Calculated properties

CuHg2InSe4 (Cm) was studied in r2SCAN+rVV10, where its volume equals 26.4 Å³/atom.
Within r²SCAN, Gd3Ni2 (R-3) is found to have a volume of 22.9 Å³/atom. Measurements on Gd3Ni2 (C2/m) find a volume of 23.18 Å³/atom (293 K, diffraction).
Within PBE, NiYLi3Si2 (P4/nmm, #129) is found to have a volume of 17.1 Å³/atom.
W2Re3Co3B4 (Pm) was studied in PBE, where its volume equals 10.7 Å³/atom.